Simulation summary

At the vdW-DF2 level, a (110) slab of PdPt₃W₂ (Pmm2) (6.8 Å film) shows a vacuum work function of 5.17 eV. According to mBEEF, a (101̄0) slab of Sn₃IrLa₃Ge₂ (P6̄2m) (6.6 Å film) has a vacuum work function of 2.69 eV. At the HISS level, a (110) slab of CoRhHfSc (F4̄3m) (4.5 Å film) shows a vacuum work function of 3.86 eV. According to HSE06, a (001) slab of triclinic iridium ditelluride (8.5 Å film) has a vacuum work function of 5.09 eV. As measured, IrTe2 (P-3m1) has a work function of 5.3 eV (single crystal, (001) face, 298 K, photoemission secondary-electron edge). According to BEEF-vdW, a (110) slab of MnTa₃ (P4/mmm) (4.4 Å film) has a vacuum work function of 4.61 eV. According to rVV10, an atomically thin sheet of Nb₂PdTe₆ (C2/m) (1 layer) has a vacuum work function of 4.80 eV. At the r²SCAN level, a film with its surfaces parallel to the (010) planes of Pd₂YbSi (about 10 Å thick, with Pt for the outermost Pd) shows a vacuum work function of 4.33 eV. According to PBEsol, a (110) slab of AlNiPdTi (F4̄3m) (10.6 Å film) has a vacuum work function of 4.37 eV. According to r²SCAN, a (100) slab of IrMnBaAs₂ (I4̄m2) (7.9 Å film) (remark: not the ground state) has a vacuum work function of 3.22 eV. At the r²SCAN level, a (010) slab of In₅Au₃Sb (Imm2) (13.9 Å film) shows a vacuum work function of 4.26 eV. According to PBEsol, a (110) slab of Mo₄Ta₅ (I4/mmm) (13.6 Å film) has a vacuum work function of 4.76 eV. According to HSE06, a film with its surfaces parallel to the (110) planes of Ni₂Sc₃Mg₂ (about 11 Å thick (on the ordered crystal's own axes), with Cd for the outermost Mg) (remark: doubtful) has a vacuum work function of 3.76 eV.